| Formula | Space group | Method | Atomic volume [A^3/atom] | experiment |
|---|---|---|---|---|
| MnFeNi2Pt4 | I4/mmm | PBEsol | 13 | - |
| anhydrous sodium sulfate-V | - | PET-MAD-S 1.6 (machine-learned potential) | 12 | volume 12.67 Å³/atom (diffraction) |